First-principles data

Calculations on RaNbF₆ (C2/m, monoclinic) with HSE06 yield a largest magnitude of the magnetisation integrated over one Nb-centred atomic sphere of 0.49 μ_B. With HSE06, we obtain for Rb₂CrCl₂F₄ (I4/mmm, tetragonal) a largest magnitude of the magnetisation integrated over one Cr-centred atomic sphere of 1.64 μ_B. With HSE06, we obtain for CsCoBr₃ (C2/m, monoclinic) a largest magnitude of the magnetisation integrated over one Co-centred atomic sphere of 2.58 μ_B. Calculations on GdFePoO6 (P-31c) with HSE06 yield a largest magnitude of the magnetisation integrated over one Gd-centred atomic sphere of 6.90 μ_B and a largest magnitude of the magnetisation integrated over one Fe-centred atomic sphere of 4.06 μ_B. Calculations on Bi₂NiPdO₆ (P2₁/c, monoclinic) with HSE06 yield a largest magnitude of the magnetisation integrated over one Ni-centred atomic sphere of 1.68 μ_B. With HSE06, we obtain for C₁₂H₁₂Cu₂N₂O₁₀ (P1̄, triclinic) a largest magnitude of the magnetisation integrated over one Cu-centred atomic sphere of 0.74 μ_B. Calculations on Tl2NiHfO6 (R3) with HSE06 yield a largest magnitude of the magnetisation integrated over one Ni-centred atomic sphere of 1.73 μ_B. Calculations on Sr₂CoIrO₆ (P1̄, triclinic) with HSE06 yield a largest magnitude of the magnetisation integrated over one Co-centred atomic sphere of 2.66 μ_B, a largest magnitude of the magnetisation integrated over one Ir-centred atomic sphere of 1.23 μ_B and a largest magnitude of the magnetisation integrated over one O-centred atomic sphere of 0.21 μ_B. Calculations on Cs(O₂)₄ (Immm, orthorhombic) with HSE06 yield a largest magnitude of the magnetisation integrated over one O-centred atomic sphere of 0.54 μ_B. With HSE06, we obtain for Ba₂AgTeO₆ (I4/m, tetragonal) a largest magnitude of the magnetisation integrated over one Ag-centred atomic sphere of 0.49 μ_B and a largest magnitude of the magnetisation integrated over one O-centred atomic sphere of 0.10 μ_B. Calculations on AlIrO₄ (I4₁md, tetragonal) with HSE06 yield a largest magnitude of the magnetisation integrated over one Ir-centred atomic sphere of 0.74 μ_B and a largest magnitude of the magnetisation integrated over one O-centred atomic sphere of 0.12 μ_B. With HSE06, we obtain for Cu3Fe4AmO12 (Im-3) a largest magnitude of the magnetisation integrated over one Am-centred atomic sphere of 5.59 μ_B and a largest magnitude of the magnetisation integrated over one Fe-centred atomic sphere of 3.97 μ_B. With HSE06, we obtain for scheelite-type ErCrO₄ (remark: 4f moments left out) a largest magnitude of the magnetisation integrated over one Cr-centred atomic sphere of 0.80 μ_B. With HSE06, we obtain for Li3MgRh2O6 (C2/m) a largest magnitude of the magnetisation integrated over one Rh-centred atomic sphere of 0.57 μ_B. With HSE06, we obtain for CoCrTeO₆ (P3̄1c, trigonal) a largest magnitude of the magnetisation integrated over one Co-centred atomic sphere of 2.67 μ_B and a largest magnitude of the magnetisation integrated over one Cr-centred atomic sphere of 1.72 μ_B. Calculations on Tl₂CuMnBr₅ (Cmc2₁, orthorhombic) with HSE06 yield a largest magnitude of the magnetisation integrated over one Mn-centred atomic sphere of 4.56 μ_B. Calculations on K₂Mn₃(HPO₃)₄ (R3̄m, rhombohedral) with HSE06 yield a largest magnitude of the magnetisation integrated over one Mn-centred atomic sphere of 4.32 μ_B. Calculations on Na5TeO6 (C2/m) with HSE06 yield a largest magnitude of the magnetisation integrated over one O-centred atomic sphere of 0.28 μ_B. With HSE06, we obtain for AgCoF5 (C2/m) a largest magnitude of the magnetisation integrated over one Co-centred atomic sphere of 3.15 μ_B and a largest magnitude of the magnetisation integrated over one Ag-centred atomic sphere of 0.62 μ_B. Calculations on CdCl2-type NiI₂ with HSE06 yield a largest magnitude of the magnetisation integrated over one Ni-centred atomic sphere of 1.54 μ_B and a largest magnitude of the magnetisation integrated over one I-centred atomic sphere of 0.15 μ_B. When it is measured, the ordered moment is 1.6 μB (for Ni, at 4.2 K). Calculations on Ba₄Nd₂Cu₂O₉ (P4̄n2, tetragonal) with HSE06 (remark: 4f moments left out) yield a largest magnitude of the magnetisation integrated over one Cu-centred atomic sphere of 0.66 μ_B. With HSE06, we obtain for ZrVI6 (P-31m) a largest magnitude of the magnetisation integrated over one V-centred atomic sphere of 2.59 μ_B. Calculations on CoAs₂Te₂O₁₀ (P1̄, triclinic) with HSE06 yield a largest magnitude of the magnetisation integrated over one Co-centred atomic sphere of 2.61 μ_B. With HSE06, we obtain for Sr₂NiTaO₆ (I4/m, tetragonal) a largest magnitude of the magnetisation integrated over one Ni-centred atomic sphere of 0.90 μ_B.